First-principles data

Q: What does DFT-HSE06 give for Pd7In in I4/mmm (under uniaxial strain of +1% in the [100] direction)?
A: The atomic volume is 15.4 Å³/atom.

Q: What does DFT-PBEsol give for Mo4GeC2Sb in P-6m2?
A: The atomic volume is 13.8 Å³/atom.

Q: What does DFT-r2SCAN give for GaAl6As7 in R3m?
A: The atomic volume is 22.9 Å³/atom.

Task: estimate the TPSS result for TiNbSi2 in Pmc21.
Answer: atomic volume 15.0 Å³/atom

Task: estimate the HISS result for Ti2Cd in P63/mmc (remark: doubtful: the run may have ended in a false, metastable or unconverged electronic or spin state).
Answer: atomic volume 18.8 Å³/atom
Measurements on Ti2Cd (I4/mmm) find a volume of 18.36 Å³/atom (diffraction).

Task: estimate the PET-OMat-S (machine-learned potential) result for NaScS2 in R3m.
Answer: atomic volume 20.7 Å³/atom

Task: estimate the DFT-r2SCAN result for FePt2Cu in P4/mmm.
Answer: atomic volume 13.7 Å³/atom

Q: What does DFT-HSE06 give for SrAgI2Br in C2?
A: The atomic volume is 37.1 Å³/atom.

Task: estimate the r2SCAN+D4+SOC result for KAgCdS2 in P2/c.
Answer: atomic volume 25.8 Å³/atom

Task: estimate the HISS result for LuInSe2 in R3m ((0001) plane strained biaxially by -0.5%).
Answer: atomic volume 27.6 Å³/atom

Task: estimate the DFT-r2SCAN result for InGaPAs in P3m1 ((10-10) plane strained biaxially by -1.6%).
Answer: atomic volume 23.7 Å³/atom

Q: What does rMS-RPBEl give for BaSWO6 in P3?
A: The atomic volume is 16.8 Å³/atom.

Task: estimate the DFT-r2SCAN result for MgAl2Se4 in Fd-3m.
Answer: atomic volume 22.2 Å³/atom

Q: What does r2SCAN+rVV10 give for BaB2PbO6 in R-3?
A: The atomic volume is 13.6 Å³/atom.

Q: What does DFT-PBEsol give for Sc6NiPd2Zn3 in Cmmm?
A: The atomic volume is 17.3 Å³/atom.

Task: estimate the DFT-PBEsol result for RbK2NbO4 in I-42m.
Answer: atomic volume 21.9 Å³/atom

Task: estimate the DFT (LDA) result for MgCd2Zn2O5 in R3m.
Answer: atomic volume 13.1 Å³/atom

Q: What does DFT-HSE06 give for Ca2AuMg in P4/mmm?
A: The atomic volume is 26.9 Å³/atom.

Q: What does vdW-DF-cx give for TaPd2 in Immm?
A: The atomic volume is 15.3 Å³/atom.
When TaPd2 (Immm) is measured, the volume is 15.36 Å³/atom (diffraction).

Task: estimate the LAK result for Zr2Co in I4/mmm.
Answer: atomic volume 20.0 Å³/atom
In experiments on Zr2Co (I4/mcm), the volume is 18.62 Å³/atom (diffraction).

Q: What does SevenNet-0 (machine-learned potential) give for In3BiO7 in Cmcm?
A: The atomic volume is 13.4 Å³/atom.

Q: What does SevenNet-0 (machine-learned potential) give for Zr2CuH2 in I4/mmm?
A: The atomic volume is 12.6 Å³/atom.

Task: estimate the DFT-r2SCAN result for Mo6B2Ge in P312.
Answer: atomic volume 15.0 Å³/atom

Task: estimate the DFT-PBEsol result for InGa3Al2P6 in P3m1.
Answer: atomic volume 21.1 Å³/atom

Q: What does DFT-r2SCAN give for MgZnO2 in Cmmm ((001) plane strained biaxially by -0.5%)?
A: The atomic volume is 12.3 Å³/atom.

Q: What does r2SCAN+D3(BJ)-ATM give for MgBiAsO4 in Cm?
A: The atomic volume is 14.0 Å³/atom.

Task: estimate the DFT-r2SCAN result for MgHfIrAl in F-43m.
Answer: atomic volume 16.2 Å³/atom

Q: What does optB86b-vdW give for HfNi2Si2 in I4/mmm?
A: The atomic volume is 13.5 Å³/atom.

Q: What does DFT-PBEsol give for InZn4Al2 in C2/m?
A: The atomic volume is 16.7 Å³/atom.

Q: What does HISS give for Pt3Ni2Au in P4/mmm (P = 5 GPa) (remark: doubtful)?
A: The atomic volume is 14.2 Å³/atom.

Q: What does DFT-r2SCAN give for SrAlAuS3 in Cmcm?
A: The atomic volume is 22.1 Å³/atom.

Q: What does r2SCAN+rVV10 give for Mo2MnVPt4 in Cmmm (remark: doubtful)?
A: The atomic volume is 14.6 Å³/atom.